| crystal | space group | system | theory | remark | result | experiment |
|---|---|---|---|---|---|---|
| SiSe2 (silicon(IV) selenide) | C2/c | - | r²SCAN+D3(BJ) | - | lattice constant a 11.29 Å; lattice constant b 5.949 Å; lattice constant c 5.840 Å | - |
| Ba2HfZrO6 | P4/mmm | - | DFT (PBEsol) | - | lattice constant a 4.164 Å; lattice constant c 8.330 Å | - |
| KRbSn2O3 | R-3m | - | DFT (PBE) | - | lattice constant a 6.166 Å; lattice constant c 15.12 Å | - |
| TiTa2NbC4 | P-1 | - | SevenNet-l3i5 (machine-learned potential) | - | volume 11.1 Å³ per atom | - |
| AgCuS | Cmcm | (010) surface, 3.4 Å film | DFT (PBE) | - | ionization potential 5.21 eV | - |
| Hg2TeO4 | P2/c | - | MACE-MPA-0+D3(BJ) (machine-learned potential) | - | shear modulus (Hill average) 7.81 GPa; Young's modulus (Hill average) 21.39 GPa; highest zone-centre vibration of the computed cell 770.2 cm⁻¹; Poisson's ratio (Hill average) 0.370 | - |
| FeMnSSe | R3m | - | DFT (PBEsol) | - | net magnetic moment 1.24 μB per atom | - |
| ordered GaP0.5As0.5 | Pmc2_1 | (1 1 0) face, d_slab = 6.9 Å | DFT (PBE) | - | electron affinity 3.80 eV | - |
| ordered Mg0.6Zn0.4O | Immm | (0 1 0) face, d_slab = 4.3 Å | PBE+D3(BJ) | - | electron affinity 2.95 eV | - |
| Na2LiTe3 | Cmcm | (100) surface, 14.1 Å film | DFT (PBEsol) | - | work function 3.77 eV | - |
| CoBr2 (cobaltous bromide) | - | sheet | DFT (r2SCAN) | - | net magnetic moment 1.00 μB per atom | - |
| CuCrSe2 (copper chromium diselenide) | R3m | (11-20) face, d_slab = 3.7 Å | DFT (PBEsol) | - | surface energy 0.47 J/m² | - |
| ordered Cd0.5Hg0.5Te | P-4m2 | - | hybrid DFT (HSE06) | doubtful: it includes the strain energy of another functional's geometry | energy of mixing from CdTe and HgTe in the F-43m structure 4.492 meV/atom | - |
| HgZn4Te5 | Cm | neutral Zn vacancy (site 4 of 4), 30-atom cell | DFT (PBE) | doubtful | net spin moment of the cell 0.392 μB; largest spin moment on one atom 0.028 μB | - |
| YScTaNbO8 | P2 | - | DFT (r2SCAN) | doubtful | mean electron effective mass 2.74 electron masses | - |
| stishovite (silicon(IV) oxide) | - | (1 1 0) face, d_slab = 15.0 Å | PBE+D3(BJ) | doubtful: it includes the strain energy of another functional's geometry | surface energy 1.56 J/m² | SiO2 (amorphous): mean surface energy 0.259 J/m² (296 K, surface enthalpy, dried precipitated silica gel, heat of solution calorimetry) |
| Ga5AlN4P2 | P3m1 | neutral Al-on-P antisite (next to 4 Ga), 36-atom cell, from the pure elements | DFT (PBE) | - | formation energy 2.11 eV | - |
| RbFeTe2 | C2/c | - | PBE0 | - | calculated widest gap near the Fermi level 2.222 eV; calculated gap between filled and empty levels 2.222 eV; largest spin moment on one atom 3.542 μB | - |
| 3R-WS2 | R3m | sheet, 2 layers | r²SCAN+D3(BJ) | doubtful | ionization potential 5.45 eV | WS2 (R3m): ionisation energy 5.74 eV (film, 1 layer) |
| InGaSSe | P3m1 | sheet, 2 ML | PET-OMat-S+D3(BJ) (machine-learned potential) | - | cleavage energy 0.29 J/m² | - |
| ordered WS0.5Se1.5 | P-6m2 | Te-on-Se substitution (Te_Se) (site 3 of 3), substitution level 1/18 | PBE+D3(BJ) | - | calculated gap between filled and empty levels 0.544 eV | - |
| CsCl-type CoSi | Pm-3m | Ru substituting for Co, 1 in 16 | DFT (PBE) | - | largest spin moment on one atom 0.756 μB | - |
| OsAgS3 | R3c | W substituting for Os, 1 in 6 | DFT (PBE) | - | substitution energy -1.20 eV | - |
| HgSO4 (mercury(II) sulfate) | Pmn2_1 | (1 0 0) face, d_slab = 13.1 Å | DFT (PBEsol) | - | calculated smallest direct gap 1.978 eV | - |
| ordered InAs0.5Sb0.5 | P3m1 | neutral vacant Sb site (Va_Sb), in-plane strain: +1% biaxial, plane: (0001), cell size: 36 atoms, μi = μi(pure element) | DFT (PBE) | doubtful | formation energy 1.73 eV | - |
| gray arsenic | R-3m | - | r²SCAN+D3(BJ) | - | elastic constant C44 42.77 GPa; Poisson's ratio (Hill average) 0.207 | C44 22.6 GPa (α-As) |
| ordered Ga0.4Al0.6As | Cm | (11-20) face, d_slab = 4.0 Å | DFT (r2SCAN) | - | electron affinity 3.62 eV | - |
| Ag2InGaO4 | P2/m | neutral Ga vacancy, 32-atom cell | DFT (PBEsol) | - | mean outward shift of the defect site's first shell of neighbours 0.325 Å; largest shift of a host atom 0.381 Å | - |
| anosovite-type tritantalum pentanitride | - | (0 0 1) face, d_slab = 15.5 Å | PBE0@PBE | - | ionization potential 5.82 eV | Ta3N5 (orthorhombic, Cmcm): ionisation energy 6.2 eV (nanostructure, UPS) |
| ZrOs2 | P63/mmc | (10-10) surface, 9.0 Å film | DFT (PBEsol) | - | work function 4.07 eV | - |
| SiC | - | sheet | DFT (PBEsol) | - | electron affinity 2.62 eV | - |
| Ti3Al | P63/mmc | Hf substituting for Ti, under -2.25% of biaxial strain in the (0001) plane, 1 in 18 | MACE-MPA-0 (machine-learned potential) | - | substitution energy 0.51 eV | - |